Simulation summary

## indium gallium nitride (InGa2N3) (space group P6_1, no. 169)
G0W0 with spin-orbit coupling results
calculated energy band gap: 2.2 eV

## beryllium zinc arsenide (Be2ZnAs2) (space group P-4m2, no. 115)
HSE06 results
calculated energy band gap: 0.0 eV

## indium zirconium iodide (InZrI3) (space group P-31m, no. 162)
DD-r2SCANH with spin-orbit coupling results
calculated energy band gap: 1.5 eV

## lithium tin sulfide (Li2SnS3) (space group C2/m, no. 12)
HSE06 results
calculated energy band gap: 2.3 eV
observed: Li2SnS3 (C2/c): band gap 2.38 eV

## beryllium cadmium zinc phosphide (BeCdZn2P4) (space group P2_1, no. 4)
HSE06 with spin-orbit coupling results
calculated energy band gap: 1.1 eV

## Al2CO (space group Pna2_1, no. 33)
HSE06 results
calculated energy band gap: 3.9 eV

## TlGaAl2As4 (space group Pmn21)
r2SCAN+rVV10 results
calculated energy band gap: 0.9 eV

## AsCuSe (space group Pnma, no. 62)
HSE06 with spin-orbit coupling results
calculated energy band gap: 0.1 eV

## Tl2Hg4AlCl9 (space group P1)
HSEsol results
calculated energy band gap: 4.0 eV

## Co3P4Si2 (space group P2_1/c, no. 14)
HSE06 results
calculated energy band gap: 0.0 eV

## ordered Rb0.75K0.25BaTiNbO6 (space group Cm, no. 8)
r²SCAN results
calculated energy band gap: 2.8 eV

## PS4Sc5 (space group I4/m, no. 87)
r²SCAN results
calculated energy band gap: 0.0 eV

## Cs2Hg2Se6SiZn (space group C2/c, no. 15)
HSE06 results
calculated energy band gap: 2.1 eV

## cesium indium arsenide (CsInAs4) (space group C2, no. 5)
HSE06 results
calculated energy band gap: 1.7 eV

## scandium vanadium molybdenum carbide (Sc2VMoC4) (space group P6_3/mmc, no. 194)
PBEsol results
calculated energy band gap: 0.0 eV

## barium indium telluride (BaIn4Te7) (space group P4/mbm, no. 127)
r2SCAN+rVV10 results
calculated energy band gap: 0.2 eV